Computed values

Formula & Symmetry & Functional & Volume per atom [Å³ per atom] & experimental value \\
\hline
monoclinic Al₂Ge₂O₇ & P2₁/c & r2SCAN meta-GGA & 11 & Al2Ge2O7 (C2/c): volume 11.39 Å³/atom (diffraction) \\
rhombohedral LaScO₃ & R-3c & r2SCAN meta-GGA & 13 & LaScO3 (Pnma): volume 13.31 Å³/atom (diffraction) \\
triclinic Er₂CuGe₄O₁₂ & P-1 & r2SCAN meta-GGA & 13 & volume 13.07 Å³/atom (diffraction) \\
Ba2SnSe3F2 & Pnma & r2SCAN+rVV10 & 25 & volume 25.42 Å³/atom (diffraction) \\
Sn6SiO8 & F-43m & r2SCAN meta-GGA & 19 & Sn6SiO8 (P63mc): volume 18.77 Å³/atom (diffraction) \\
double perovskite Sr₂AlTaO₆ & Fm-3m & r2SCAN meta-GGA & 12 & - \\
FeOCl-type ZrNI & - & r2SCAN+rVV10 & 24 & - \\
monoclinic RuO(SO₄) & C2/c & r2SCAN meta-GGA & 12 & - \\
rhombohedral Bi₂TeS₂ & R3m & r2SCAN+rVV10 & 29 & - \\
hexagonal Tl₃AsO₄ & P6₃ & r2SCAN meta-GGA & 22 & - \\
triclinic Bi₄Cu₃V₂O₁₄ & P-1 & r2SCAN meta-GGA & 13 & volume 13.40 Å³/atom (293 K, diffraction) \\
LaOTeSe2 & P4/nmm & r2SCAN meta-GGA & 24 & - \\
tetragonal Cs₂SrV₄O₁₂ & P4/mmm & r2SCAN meta-GGA & 19 & volume 18.41 Å³/atom (diffraction) \\
orthorhombic BaAu₂SiTe₄ & I222 & r2SCAN+rVV10 & 32 & - \\
orthorhombic TaO₂F & Imma & r2SCAN meta-GGA & 15 & - \\
augelite (Al₂(PO₄)(OH)₃) & - & r2SCAN meta-GGA & 10 & - \\
YSiO & R-3m & r2SCAN meta-GGA & 17 & - \\
alpha-AgCuPO₄ & - & r2SCAN meta-GGA & 12 & volume 11.65 Å³/atom (293 K, diffraction) \\
orthorhombic PbHfS₃ & Pnma & r2SCAN+rVV10 & 23 & volume 23.40 Å³/atom (diffraction) \\
monoclinic RbNa₇Co₂O₆ & C2/m & r2SCAN+U & 16 & volume 15.90 Å³/atom (diffraction) \\
monoclinic MnO(SeO₄) & C2/c & r2SCAN+U & 12 & - \\
orthorhombic Ba₂CaS₃ & Immm & r2SCAN+rVV10 & 29 & - \\
monoclinic Sr₂Cu₂ZrS₅ & C2/m & r2SCAN meta-GGA & 21 & - \\
monoclinic Ag₂P₃ & C2/m & r2SCAN meta-GGA & 20 & - \\
monoclinic Bi₂(SO₄)(TeO₃)₂ & C2/c & r2SCAN meta-GGA & 15 & - \\
monoclinic Sm₂(CN₂)₃ & C2/m & r2SCAN meta-GGA & 14 & - \\
orthorhombic Ac₂NI₂Cl & Ibam & r2SCAN+rVV10 & 30 & - \\
monoclinic Li₂MnO₃ & - & r2SCAN+U & 8 & volume 8.24 Å³/atom (diffraction) \\
orthorhombic CrVW₂O₈ & Cmmm & r2SCAN+U & 11 & - \\
orthorhombic TlBF₄ & Pnma & r2SCAN meta-GGA & 15 & volume 16.17 Å³/atom (diffraction) \\
hexagonal Nd₃CoGaS₇ & P6₃ & r2SCAN meta-GGA & 22 & - \\
tetragonal Ag₂CuSbSe₄ & I-42m & r2SCAN+rVV10 & 25 & - \\